Calculated properties

| Compound | Space group | System | Theory | Remark | Result | experimental value |
|---|---|---|---|---|---|---|
| fcc nickel | - | - | DFT (PBEsol) | doubtful | ρ 9.343 g/cm^3 | density 8.9 g/cm³ (cubic, 293 K) |
| Ag2FBr | Amm2 | - | DFT (PBEsol) | - | ρ 6.957 g/cm^3; average nearest-neighbor distance 2.584 Å; a-axis lattice constant 3.740 Å; lattice parameter b 3.507 Å; average of the 6 shortest interatomic distances from the F site 2.569 Å | - |
| tin hafnium oxide Sn3HfO8 | C2/m | - | DFT (PBE) | - | ρ 7.245 g/cm^3; average nearest-neighbor distance 2.089 Å; a-axis lattice constant 9.677 Å; lattice parameter b 6.486 Å; unit cell dimension c 4.839 Å; β angle of the conventional unit cell 90.15 ° | - |
| cubic double perovskite strontium nickel tungstate | - | - | DFT (PBEsol) | - | ρ 7.066 g/cm^3; average nearest-neighbor distance 2.098 Å; a-axis lattice constant 7.846 Å; average of the 6 shortest interatomic distances from the Ni site 2.004 Å | Sr2NiWO6 (tetragonal double perovskite, I4/m): density 6.97 g/cm³ (powder, nanostructure, 292 K, X-ray density, nanocrystalline, 49 nm crystallites, XRD Rietveld refinement) |
| tantalum iron sulfide Ta3Fe3S8 | R-3m | - | DFT (PBE) | - | ρ 6.432 g/cm^3; average nearest-neighbor distance 2.287 Å; a-axis lattice constant 6.952 Å; unit cell dimension c 17.89 Å; average of the 6 shortest interatomic distances from the Ta site 2.487 Å | - |
| ruthenium cobalt nickel germanide RuCoNiGe6 | P3m1 | - | DFT (PBEsol) | - | ρ 7.836 g/cm^3; average nearest-neighbor distance 2.431 Å; a-axis lattice constant 4.004 Å; unit cell dimension c 9.987 Å; Ge-site bond distance averaged over the first neighbor shell 2.662 Å | - |
| AlBAs2 | C2/m | - | rev-vdW-DF2 | - | ρ 4.227 g/cm^3; average nearest-neighbor distance 2.104 Å; a-axis lattice constant 12.58 Å; lattice parameter b 3.633 Å; unit cell dimension c 6.537 Å; β angle of the conventional unit cell 99.20 ° | - |
| B2 OsZr | - | - | DFT (PBE) | - | ρ 13.24 g/cm^3; average nearest-neighbor distance 2.841 Å; a-axis lattice constant 3.281 Å; average of the 8 shortest interatomic distances from the Os site 2.841 Å | a = 3.263 Å (diffraction) |
| zinc-blende SiGe | F-43m | - | DFT (PBE) | - | ρ 3.783 g/cm^3; average nearest-neighbor distance 2.430 Å; a-axis lattice constant 5.613 Å; shortest Si–X distance (X any atom) 2.430 Å | - |
| SiSSe | P3m1 | - | PBE+D3(BJ) | - | ρ 3.985 g/cm^3; average nearest-neighbor distance 2.375 Å; a-axis lattice constant 3.376 Å; unit cell dimension c 5.875 Å; average of the 6 shortest interatomic distances from the Si site 2.389 Å | SiSSe (phase not stated): density 2.67 g/cm³ (orthorhombic, shock-synthesised, X-ray density) |
| intermetallic RuNiCo2 | R3m | - | DFT (PBE) | - | ρ 9.781 g/cm^3; average nearest-neighbor distance 2.500 Å; a-axis lattice constant 2.571 Å; unit cell dimension c 24.70 Å; average of the 12 shortest interatomic distances from the Co site 2.537 Å | - |
| NbNBr | Pmn2_1 | - | r2SCAN meta-GGA | - | ρ 4.549 g/cm^3; average nearest-neighbor distance 2.134 Å; a-axis lattice constant 3.253 Å; lattice parameter b 8.380 Å; unit cell dimension c 5.003 Å; average of the 2 shortest interatomic distances from the Br site 2.666 Å | - |
| ScAlO3 | R32 | R32 order with 88% unlike pairs | DFT (PBEsol) | - | ρ 3.967 g/cm^3; average nearest-neighbor distance 1.935 Å; a-axis lattice constant 5.058 Å; unit cell dimension c 27.19 Å | ScAlO3 (perovskite, Pnma): density 4.28 g/cm³ |
| intermetallic Zr5Nb3 | Pm | - | DFT-LDA | - | ρ 7.686 g/cm^3; average nearest-neighbor distance 2.797 Å; a-axis lattice constant 5.512 Å; lattice parameter b 2.853 Å; unit cell dimension c 10.09 Å; β angle of the conventional unit cell 90.32 ° | - |
| InScO3 | P2/m | - | DFT (PBE) | - | ρ 5.647 g/cm^3; average nearest-neighbor distance 2.108 Å; a-axis lattice constant 5.842 Å; lattice parameter b 3.456 Å; unit cell dimension c 6.054 Å; β angle of the conventional unit cell 91.33 ° | - |
| Li3Ag | Fm-3m | +2.4% biaxial strain in the (001) plane | DFT (PBEsol) | - | ρ 3.289 g/cm^3; average nearest-neighbor distance 2.766 Å; minimum first-shell distance around Ag 2.766 Å; maximum distance from Ag to its first-shell neighbors 2.766 Å; strain perpendicular to the (001) plane -4.014 % | - |
| Bi2O2Te (bismuth oxytelluride) | I4/mmm | - | DFT (PBEsol) | - | ρ 9.651 g/cm^3; average nearest-neighbor distance 2.549 Å; a-axis lattice constant 3.969 Å; unit cell dimension c 12.62 Å; average of the 20 shortest interatomic distances from the Te site 3.645 Å | a = 3.98, c = 12.7 Å (tetragonal layered) |
| tantalum hafnium nitride TaHfN | P4/nmm | - | DFT (PBE) | - | ρ 14.13 g/cm^3; average nearest-neighbor distance 2.215 Å; a-axis lattice constant 3.114 Å; unit cell dimension c 9.049 Å; Hf-site bond distance averaged over the first neighbor shell 2.237 Å | - |
| NbC (niobium(IV) carbide) | P6_3/mmc | - | r2SCAN meta-GGA | - | ρ 7.569 g/cm^3; average nearest-neighbor distance 2.230 Å; a-axis lattice constant 3.150 Å; unit cell dimension c 10.72 Å; average of the 6 shortest interatomic distances from the C site 2.260 Å | NbC (B1 (rock salt), Fm-3m): density 7.78 g/cm³ |
| TaSbO5 | Pmmm | - | DFT (PBEsol) | - | ρ 6.613 g/cm^3; average nearest-neighbor distance 1.935 Å; a-axis lattice constant 3.835 Å; lattice parameter b 3.841 Å; unit cell dimension c 13.05 Å | - |
| intermetallic CoCuAl5 | Cm | - | DFT (PBEsol) | - | ρ 4.356 g/cm^3; average nearest-neighbor distance 2.525 Å; a-axis lattice constant 8.784 Å; lattice parameter b 2.790 Å; unit cell dimension c 8.017 Å; β angle of the conventional unit cell 92.54 ° | - |
| Ga3Ni3P4Cl4 | Imm2 | - | DFT (PBE) | - | ρ 4.168 g/cm^3; average nearest-neighbor distance 2.324 Å; a-axis lattice constant 6.520 Å; lattice parameter b 7.182 Å; unit cell dimension c 11.08 Å; Ga-site bond distance averaged over the first neighbor shell 2.502 Å | - |
| D0a MoNi3 | - | - | DFT (PBEsol) | - | ρ 9.886 g/cm^3; average nearest-neighbor distance 2.476 Å; a-axis lattice constant 4.179 Å; lattice parameter b 4.965 Å; unit cell dimension c 4.405 Å; average of the 12 shortest interatomic distances from the Mo site 2.532 Å | a = 5.06 Å (oP8, on the paper's own axes) |
| Li2NdIn | Fm-3m | - | DFT (PBE) | not the ground state | ρ 5.113 g/cm^3; average nearest-neighbor distance 3.065 Å; a-axis lattice constant 7.078 Å; average of the 8 shortest interatomic distances from the Nd site 3.065 Å | - |
| Cu2H2OS | Pm | - | DFT (PBE) | - | ρ 4.131 g/cm^3; average nearest-neighbor distance 1.487 Å; a-axis lattice constant 4.295 Å; lattice parameter b 3.760 Å; β angle of the conventional unit cell 90.04 °; Cu-site bond distance averaged over the first neighbor shell 2.148 Å | - |
| TiSi (titanium monosilicide) | P4/nmm | - | r2SCAN meta-GGA | - | ρ 4.193 g/cm^3; average nearest-neighbor distance 2.691 Å; a-axis lattice constant 2.720 Å; unit cell dimension c 8.130 Å; average of the 12 shortest interatomic distances from the Si site 2.750 Å | TiSi (orthorhombic, Pnma): density 4.24 g/cm³ |
| lithium titanium selenide LiTi3Se6 | P-3m1 | - | PBE+D3(BJ) | - | ρ 5.355 g/cm^3; average nearest-neighbor distance 2.554 Å; a-axis lattice constant 3.514 Å; unit cell dimension c 18.11 Å; Se-site bond distance averaged over the first neighbor shell 2.567 Å | - |
| monoclinic zirconium oxide | - | - | DFT-LDA | - | ρ 5.983 g/cm^3; average nearest-neighbor distance 2.076 Å; a-axis lattice constant 5.093 Å; lattice parameter b 5.190 Å; unit cell dimension c 5.247 Å; β angle of the conventional unit cell 99.49 ° | density 5.65 g/cm³ (monoclinic), a = 5.148, b = 5.203, c = 5.316 Å (on the paper's own axes) |
| L12 ScPt3 | - | - | DFT (PBEsol) | - | ρ 16.94 g/cm^3; average nearest-neighbor distance 2.795 Å; a-axis lattice constant 3.953 Å; average of the 12 shortest interatomic distances from the Pt site 2.795 Å | a = 3.954 Å (diffraction) |
| cadmium zinc oxide Cd4ZnO5 | I4/mmm | - | DFT (PBE) | - | ρ 7.637 g/cm^3; average nearest-neighbor distance 2.255 Å; a-axis lattice constant 3.334 Å; unit cell dimension c 23.27 Å; average of the 6 shortest interatomic distances from the Cd site 2.364 Å | - |
| scandium copper aluminum oxide ScCu2AlO4 | P312 | - | DFT (PBEsol) | - | ρ 4.860 g/cm^3; average nearest-neighbor distance 1.878 Å; a-axis lattice constant 5.250 Å; unit cell dimension c 11.29 Å; average of the 6 shortest interatomic distances from the Al site 1.932 Å | - |
| vanadium niobium carbide VNbC2 | P4/mmm | - | DFT (PBE) | - | ρ 6.789 g/cm^3; average nearest-neighbor distance 2.167 Å; a-axis lattice constant 3.078 Å; unit cell dimension c 4.334 Å; average of the 6 shortest interatomic distances from the V site 2.173 Å | - |